{"formula": "Mn₂CrSe₆", "sg": "C2/m", "xc": "HSE06 hybrid DFT", "calculated Eg [eV]": 0.00}
{"formula": "Sc₃HfN₄", "sg": "Cmmm", "case": "uniaxial [001] strain of -3%", "xc": "HSE06 hybrid DFT", "calculated Eg [eV]": 0.00}
{"formula": "ordered CdSe₀.₈Te₀.₂", "sg": "R3m", "case": "under biaxial strain of +1% in the (112̄0) plane, other dimensions fixed", "xc": "r2SCAN meta-GGA", "calculated Eg [eV]": 0.38, "expt.": "CdSe0.8Te0.2 (alloy, P63mc): band gap 1.56 eV (film, optical absorption)"}
{"formula": "BaCaAg2As2", "sg": "P-3m1", "case": "-1.5% uniaxial strain along [11-20]", "xc": "GW (G₀W₀@HSE06)", "calculated Eg [eV]": 0.46}